How well do first-principles methods describe ErAu (Cmcm)?

### Volume
| source | value | notes |
|---|---|---|
| PET-OMat-S (machine-learned potential) | 23.31 Å³/atom | calculated |
| r²SCAN | 22.83 Å³/atom | calculated |
| GGA-PBEsol | 23.28 Å³/atom | calculated |
| expt. | 22.59 Å³/atom | diffraction |